orthorhombic tellurium dioxide (TeO2) [Cmc21] by r2SCAN+rVV10 -> atomic volume 15 Å^3/atom; vs lab value: TeO2 (P41212): volume = 14.66 Å³/atom (diffraction)
BiAuO2 [Pnma] by r²SCAN -> atomic volume 18 Å^3/atom